Simulation summary

Q: What does PET-MAD-S 1.6 (machine-learned potential) give for Mg2Cd4BeSe7 (R3m)?
A: The K_0 is 50 GPa.

Task: estimate the MACE-MPA-0 (machine-learned potential) result for RuCo2NiSi8 (R3m).
Answer: K_0 172 GPa

Q: What does DFT (LDA) give for ZrGeO4 (Cmmm)?
A: The K_0 is 231 GPa.
Measurements on ZrGeO4 (I41/a) find a bulk modulus of 238 GPa (high-pressure angle-dispersive powder X-ray diffraction).

Task: estimate the GFN1-xTB (tight binding) result for In2GaN3 (Pm).
Answer: K_0 84 GPa

Q: What does DFT (PBE) give for InAs (P6_3mc) (using the InP cell parameters)?
A: The K_0 is 80 GPa.
In the lab, unstrained InAs (F-43m) shows a bulk modulus of 59.1 GPa (300 K, average of literature values).

Q: What does SevenNet-l3i5 (machine-learned potential) give for HfWGa6 (C2/m)?
A: The K_0 is 112 GPa.

Q: What does DFT (PBE) give for ScGaN2 (R-3m)?
A: The K_0 is 201 GPa.

Q: What does CHGNet 0.3.0 (machine-learned potential) give for CaPd5 (P6/mmm) (using the CaCu5 cell parameters)?
A: The K_0 is 311 GPa.

Q: What does GFN1-xTB (tight binding) give for Ge (Cmcm)?
A: The K_0 is 61 GPa.
In the lab, Ge (phase not stated) shows a bulk modulus of 77 GPa (powder, from equation-of-state fit, energy-dispersive X-ray diffraction).

Task: estimate the MACE-MPA-0 (machine-learned potential) result for GaBAsSb (P3m1) (remark: doubtful: the cell is unstable against strain in DFT).
Answer: K_0 59 GPa

Q: What does DFT (PBE) give for TiN (Fm-3m) (using the HfN cell parameters)?
A: The K_0 is 112 GPa.
In experiments on unstrained TiN (Fm-3m), the bulk modulus is 277 GPa.

Q: What does EAM (force field) give for TaWAl10 (P312)?
A: The K_0 is 70 GPa.

Q: What does MACE-MPA-0 (machine-learned potential) give for CoNi3GeSi3 (Pm)?
A: The K_0 is 161 GPa.

Task: estimate the SevenNet-l3i5 (machine-learned potential) result for Pb2SnNb3O9 (P4/mmm).
Answer: K_0 169 GPa

Q: What does DFT (r2SCAN) give for rock-salt LaSe?
A: The K_0 is 73 GPa.
In experiments on it, the bulk modulus is 74 GPa.

Q: What does GFN1-xTB (tight binding) give for face-centered cubic Ag?
A: The K_0 is 113 GPa.
When it is measured, the bulk modulus is 101.2 GPa (single crystal, from literature single-crystal elastic constants).

Task: estimate the SevenNet-0 (machine-learned potential) result for Sr2HfTiO6 (Amm2).
Answer: K_0 131 GPa

Q: What does DFT (PBEsol) give for CsCl-type SiCo (Pm-3m) (remark: doubtful: the cell is unstable against strain in DFT)?
A: The K_0 is 231 GPa.
In experiments on SiCo (P213), the bulk modulus is 207 GPa.

Task: estimate the DFT (PBE) result for LiScF4 (R-3m).
Answer: K_0 63 GPa

Q: What does MACE-MPA-0 (machine-learned potential) give for TaNbSe5 (P2/m)?
A: The K_0 is 5 GPa.

Q: What does SevenNet-l3i5 (machine-learned potential) give for CrMoC (P3m1)?
A: The K_0 is 272 GPa.

Q: What does DFT (r2SCAN) give for MgCu2-type LaAl2?
A: The K_0 is 70 GPa.
In experiments on LaAl2 (Fd-3m), the bulk modulus is 69 GPa.

Q: What does MACE-MPA-0 (machine-learned potential) give for α-CsPbCl3?
A: The K_0 is 21 GPa.
As measured, it has a bulk modulus of 20.5 GPa (cubic perovskite, single crystal, 323 K, adiabatic, Hill average from single-crystal elastic constants, ultrasonic pulse).

Task: estimate the MACE-MPA-0 (machine-learned potential) result for InAlO3 (R32).
Answer: K_0 186 GPa

Q: What does EAM (force field) give for NiAgCu2 (P2)?
A: The K_0 is 114 GPa.

Task: estimate the MACE-MPA-0 (machine-learned potential) result for Li2Ni2CS (P4mm).
Answer: K_0 74 GPa

Q: What does DFT (PBEsol) give for Ge2Si (P3m1)?
A: The K_0 is 78 GPa.

Task: estimate the DFT (PBE) result for alpha′-Ag3In (Pm-3m).
Answer: K_0 79 GPa

Task: estimate the PBE+D3(BJ) result for CdCl2 (R-3m).
Answer: K_0 22 GPa

Q: What does SevenNet-l3i5 (machine-learned potential) give for CoAl3 (Pm-3m)?
A: The K_0 is 128 GPa.

Q: What does r²SCAN+rVV10 give for FeCo3 (Pm-3m)?
A: The K_0 is 208 GPa.

Q: What does RPBE give for NiCu2 (Fm-3m)?
A: The K_0 is 125 GPa.